Computed values

Q: What does PET-MAD-S 1.6+D3(BJ) (machine-learned potential) give for zinc-blende AlAs [F-43m] (remark: without LO-TO splitting)?
A: The highest zone-center phonon is 359 cm⁻¹.
Experimentally, AlAs (F-43m) has a highest zone-centre phonon of 363 cm⁻¹ (zinc blende, Raman).

Q: What does PET-OMAD-S (machine-learned potential) give for potassium metaantimonate [No. 62] (-2.4% (100) biaxial strain) (remark: doubtful)?
A: The energy relative to the unstrained cell is 15.70 meV/atom and the mean in-plane stress, positive in tension is -8.680 GPa.

Q: What does PET-MAD-S 1.6 (machine-learned potential) give for Ga4AsN3 [No. 8]?
A: The formation energy is -0.3 eV per atom.

Q: What does DFT-r2SCAN give for KAgCl2 [P-3m1]?
A: The density is 3.540 g/cm³, the mean distance to the nearest neighbour is 2.882 Å, the lattice constant a is 4.094 Å, the lattice constant c is 7.041 Å and the mean distance from the K site to its 8 nearest neighbours is 3.202 Å.

Q: What does DFT-r2SCAN give for MnSe [Fm-3m] (remark: not the ground state)?
A: The largest spin moment on one atom is 4.515 μB.

Q: What does DFT-PBEsol give for Sc3YB2N6 [No. 8] (-2% (100) biaxial strain) (remark: doubtful)?
A: The hole mass (harmonic mean over directions) is 1.476 m_e.

Task: estimate the DFT-PBE result for a sheet of cobalt ditelluride (under an in-plane biaxial strain of -1%).
Answer: work function 4.9 eV

Task: estimate the r²SCAN+D3(BJ) result for GaAl3P2Sb2 [No. 115] (+1% (001) biaxial strain).
Answer: hole mass (harmonic mean over directions) 0.244 m_e, energy relative to the unstrained cell 1.658 meV/atom and mean in-plane stress, positive in tension 1.090 GPa

Task: estimate the DFT-PBE result for zinc-blende gallium(III) antimonide (-1.5% (111) biaxial strain).
Answer: computed band gap 0.0 eV
In the lab, unstrained GaSb (zincblende, F-43m) shows a band gap of 0.67 eV (300 K).

Q: What does DFT-PBEsol give for TiTaNbCo9 [No. 99] (-1% (001) biaxial strain)?
A: The computed band gap is 0.0 eV.

Q: What does DFT-PBEsol give for FePtPdNi [No. 47] (+3% (001) biaxial strain)?
A: The computed band gap is 0.0 eV.

Q: What does DFT (LDA) give for a sheet of InGaSSe (under an in-plane biaxial strain of +0.5%)?
A: The computed smallest direct gap is 1.350 eV.

Task: estimate the LAK result for Mo4Co3 [No. 146] (P = 10 GPa).
Answer: magnetic moment 0.6 μB per atom

Task: estimate the PET-OMat-S (machine-learned potential) result for Fe2OF3 [No. 63] ((001) plane strained biaxially by +1%, remaining dimensions unchanged) (remark: not the ground state).
Answer: energy relative to the unstrained cell 1.668 meV/atom and mean in-plane stress, positive in tension 2.128 GPa

Q: What does LAK give for AgCo2Al3 [No. 10]?
A: The density of states within about 0.2 eV of the Fermi level is 0.494 states/eV per atom.

Q: What does DFT-PBEsol give for Hf2VCN2 [No. 156]?
A: The density of states within about 0.2 eV of the Fermi level is 0.392 states/eV per atom.